First-principles data

Crystal	Space group	Case	Functional	Volume per atom [Å³/atom]	lab value
Cs2SrCdSb2	P-4m2	-	HSE06	42.0	-
K2BaIrO5	Immm	at 6 GPa	PBEsol	14.6	-
MnCo7	Fm-3m	-1% biaxial strain in the (001) plane	SevenNet-l3i5 (machine-learned potential)	10.3	-
MoNi9Sb2	No. 123	-	r2SCAN	12.3	-
TaNbCo4	No. 164	P-3m1 order with 62% unlike pairs	r2SCAN	13.0	-
CoPd2PtTe6	No. 148	at 1 GPa	MACE-MPA-0 (machine-learned potential)	23.3	-
Sn3SeTe2	No. 164	-0.5% uniaxial strain along [0001]	PBEsol	29.4	-
C20H10N2	No. 2	at 2 GPa	HSE06+D3	9.2	C20H10N2 (P-1) at ambient pressure: volume = 10.24 Å³/atom (100 K, diffraction)
CdBiO2F	No. 11	-	HSE06+D3	16.5	-
BeCd5Te6	No. 156	-2.4% biaxial strain in the (11-20) plane	PBEsol	31.2	-
BaYAgSe3	No. 63	-	PBEsol	26.0	volume = 26.36 Å³/atom (diffraction)
C16Cl8N2	No. 2	-	PET-OMat-S+D3(BJ) (machine-learned potential)	16.0	-